Calculated properties

crystal & symmetry & experiment & method & volume per atom [A^3/atom] \\
\hline
layered LiVO2 & R-3m & - & r2SCAN meta-GGA & 8.8 \\
orthorhombic RuGa2 & Fddd & - & HSEsol & 13.6 \\
LaCuOS & P4/nmm & volume = 17.00 Å³/atom (diffraction) & BEEF-vdW & 17.4 \\
B2 TiNi & Pm-3m & TiNi (P21/m): volume = 13.69 Å³/atom (diffraction) & r2SCAN-L & 13.5 \\